Computed values

NbMo3Se8 (space group Pmm2) (-1.5% biaxial strain in the (001) plane) was studied in r²SCAN+D3(BJ), where its energy relative to the unstrained cell equals 4.018 meV/atom and its mean in-plane stress, positive in tension equals -1.981 GPa.
CuAuO2 (space group P-3m1) was studied in MACE-MPA-0 (machine-learned potential), where its elastic constant C11 equals 185.7 GPa, its elastic constant C12 equals 118.6 GPa, its elastic constant C13 equals 46.31 GPa, its elastic constant C33 equals 69.23 GPa and its elastic constant C44 equals -37.02 GPa.
Within HSE06@PBE, ordered PbI0.25Cl1.75 (space group Pm) is found to have a calculated band gap of 3.89 eV.
AgCo (space group P-6m2) was studied in r2SCAN, where its net magnetic moment equals 0.90 μB per atom.
Within PBEsol, FeNbO4 (space group Cmmm) (remark: not the ground state) is found to have a formation energy of -2.08 eV per atom.
Within PET-OMat-S (machine-learned potential), In3GaSbAs3 (space group R3m) is found to have a volume of 29.7 Å³ per atom.
Within LDA, Bi4PO4I (space group C2/m) (remark: doubtful: it includes the strain energy of another functional's geometry) is found to have a formation energy of -1.12 eV per atom.
Within revTPSS, La2RuAlO6 (space group P4/mmm) (at 12 GPa) is found to have a density of states within about 0.2 eV of the Fermi level of 0.340 states/eV per atom.
Within PET-OMat-S (machine-learned potential), Na4HgAs2 (space group R-3m) is found to have a lowest optical phonon at the zone centre (negative if imaginary) of 35.84 cm⁻¹.
Within r2SCAN, ordered NbAs0.5P0.5 (space group Cc) is found to have a volume of 16.7 Å³ per atom.
Within PBEsol, Au8O3S (space group P-42m) (-1.6% biaxial strain in the (001) plane) is found to have a hole mass (harmonic mean over directions) of 0.253 m_e, an energy relative to the unstrained cell of 0.419 meV/atom and a mean in-plane stress, positive in tension of -0.209 GPa.
Within PBE, BaPbSr2Hf4O12 (space group I4/mmm) (-0.5% biaxial strain in the (001) plane) is found to have an energy relative to the unstrained cell of 0.975 meV/atom and a mean in-plane stress, positive in tension of -1.914 GPa.
A sheet of Y3SbTe6 was studied in PBEsol, where its mean distance to the nearest neighbour equals 2.953 Å, its height between the outermost atoms equals 7.229 Å, its lattice constant a equals 4.286 Å, its lattice constant b equals 7.455 Å and its mean distance from the Y site to its 6 nearest neighbours equals 3.059 Å.
Within PET-OMat-S (machine-learned potential), ordered InP0.25As0.75 (space group R3m) (+3% biaxial strain in the (0001) plane) is found to have an energy relative to the unstrained cell of 16.59 meV/atom and a mean in-plane stress, positive in tension of 2.929 GPa.
Within PBE, ordered Hf0.75Zr0.25O2 (space group I-42m) (+2.4% biaxial strain in the (100) plane) is found to have a mean electron effective mass of 1.42 electron masses.
Within MACE-MPA-0 (machine-learned potential), PbZrO3 (space group I4/m) is found to have a volume of 18.2 Å³ per atom. When PbZrO3 (Pbam) is measured, the volume is 14.27 Å³/atom (100 K, diffraction).
TaNb2AsP2 (space group Cm) was studied in PET-OMat-S (machine-learned potential), where its shear modulus (Hill average) equals 102.4 GPa, its Young's modulus (Hill average) equals 259.0 GPa, its Poisson's ratio (Hill average) equals 0.264, its longitudinal speed of sound in a polycrystal equals 6.177 km/s, its transverse speed of sound in a polycrystal equals 3.496 km/s and its elastic Debye temperature equals 453.4 K.
Within PBEsol, CdAs2 (space group I4_122) (+2% biaxial strain in the (001) plane) is found to have a strain normal to the (001) plane of -1.584 %.
Within PBE, MnCo7 (space group P4/mmm) (-1.2% biaxial strain in the (001) plane) is found to have a density of states within about 0.2 eV of the Fermi level of 1.401 states/eV per atom, a spin polarisation near the Fermi level of -24.45 % and a largest spin moment on one atom of 1.722 μB.
Within PBE, tetrataenite (FeNi) is found to have a net magnetic moment of 1.60 μB per atom. In experiments on Fe0.5Ni0.5 (alloy, Fm-3m), the saturation moment per atom is 1.69 μB (experimental value quoted from Swartzendruber et al.).
Sr3Ni8Pb3 (space group Pnnm) was studied in PBE, where its net magnetic moment equals 0.00 μB per atom.
Within r2SCAN, NbO2 (space group Fm-3m) (at 6 GPa) is found to have a volume of 10.0 Å³ per atom. Measurements on NbO2 (I41/a) at ambient pressure find a volume of 11.71 Å³/atom (diffraction).
Within LDA, InFe3O6 (space group R3) (remark: doubtful) is found to have a mean electron effective mass of 3.46 electron masses.
Fe2Pt3Ni3 (space group P-4m2) was studied in PBE, where its volume equals 13.1 Å³ per atom.